Zr₂ReFe₃ in #166; r²SCAN; maximum local magnetic moment: 2.58 Bohr magnetons; spontaneous magnetization: 0.00 T; magnitude of the spin polarization at the Fermi level: 0.00 %; ferromagnetic stabilization energy relative to the lowest competing magnetic order: -22 meV per magnetic atom
Ruddlesden-Popper Sr₃Fe₂O₇; r²SCAN (remark: the magnetic order is undecided); maximum local magnetic moment: 3.16 Bohr magnetons; spontaneous magnetization: 0.00 T; magnitude of the spin polarization at the Fermi level: 0.00 %; ferromagnetic stabilization energy relative to the lowest competing magnetic order: -1 meV per magnetic atom; vs experiment: ordered moment = 3.58 μB (for Fe, give or take 0.11, the in-plane moment of an elliptical helix, smaller along c, at 10 K, by neutron diffraction, on a single crystal)
LaNbSi in #129; r²SCAN; maximum local magnetic moment: 0.11 Bohr magnetons; spontaneous magnetization: 0.00 T; magnitude of the spin polarization at the Fermi level: 0.00 %; ferromagnetic stabilization energy relative to the lowest competing magnetic order: -7 meV per magnetic atom
MnPtZn2 in Fm-3m; r²SCAN; maximum local magnetic moment: 3.91 Bohr magnetons; spontaneous magnetization: 0.81 T; magnitude of the spin polarization at the Fermi level: 2 %; ferromagnetic stabilization energy relative to the lowest competing magnetic order: 124 meV per magnetic atom